First-principles data

1. SnSe2 (C2221): r2SCAN lowest optical phonon frequency at Γ (imaginary shown as negative) -27.64 1/cm, average high-frequency dielectric constant 6.388, orientationally averaged refractive index in the long-wavelength limit 2.527 [measured: SnSe2 (P-3m1): electronic permittivity = 10.7 (in the basal plane), refractive index = 3.26 (at 589 nm, middle principal value)]